With r2SCAN+rVV10, we obtain for trigonal Pb<sub>2</sub>GeCl<sub>6</sub> (P31m) a volume of 25.1 Å³ per atom.
Experimentally, NbRhSn (F-43m) has a volume of 19.21 Å³/atom (diffraction). With r2SCAN+rVV10, we obtain for half-Heusler NbRhSn a volume of 19.4 Å³ per atom.
With r2SCAN meta-GGA, we obtain for V5ReN4 (P-6m2) a volume of 9.7 Å³ per atom.
With r2SCAN+rVV10, we obtain for tetragonal BaCa<sub>2</sub>Br<sub>6</sub> (I-42m) a volume of 36.9 Å³ per atom.
In experiments on Li2SO4·H2O (P21), the volume is 10.33 Å³/atom (diffraction). Calculations on Li2SO4·H2O (P21) with r2SCAN meta-GGA yield a volume of 10.2 Å³ per atom.
Calculations on monoclinic lead cobalt tungstate (C2/m) with r2SCAN+U yield a volume of 12.8 Å³ per atom.
With PBE+D3, we obtain for triclinic P<sub>2</sub>NH<sub>3</sub>I<sub>4</sub> (P1) a volume of 25.1 Å³ per atom.
Calculations on orthorhombic K<sub>2</sub>PtAs<sub>2</sub> (Cmcm) with r2SCAN meta-GGA yield a volume of 30.2 Å³ per atom.
With r2SCAN meta-GGA, we obtain for GdScCl6 (R-3) a volume of 26.9 Å³ per atom.
With r2SCAN meta-GGA, we obtain for rhombohedral Li<sub>7</sub>Mn<sub>7</sub>Ni<sub>6</sub>Ge<sub>7</sub> (R3) a volume of 12.6 Å³ per atom.
Calculations on monoclinic NaNi<sub>2</sub>AlO<sub>6</sub> (P2/m) with r2SCAN+rVV10 yield a volume of 10.7 Å³ per atom.
With r2SCAN+U, we obtain for orthorhombic RbRa<sub>3</sub>Co<sub>4</sub>O<sub>12</sub> (Pmm2) a volume of 14.1 Å³ per atom.
Calculations on orthorhombic Ag<sub>2</sub>PbP<sub>2</sub> (Cmcm) with r2SCAN+rVV10 yield a volume of 21.3 Å³ per atom.
Calculations on TlSnSbSe3 (P3m1) with r2SCAN+rVV10 yield a volume of 27.9 Å³ per atom.
With r2SCAN meta-GGA, we obtain for cubic Ca<sub>3</sub>Au<sub>3</sub>Sb<sub>4</sub> (I-43d) a volume of 25.8 Å³ per atom.
Calculations on rhombohedral CoMn<sub>2</sub>Fe<sub>3</sub>O<sub>8</sub> (R-3m) with r2SCAN+U yield a volume of 11.0 Å³ per atom.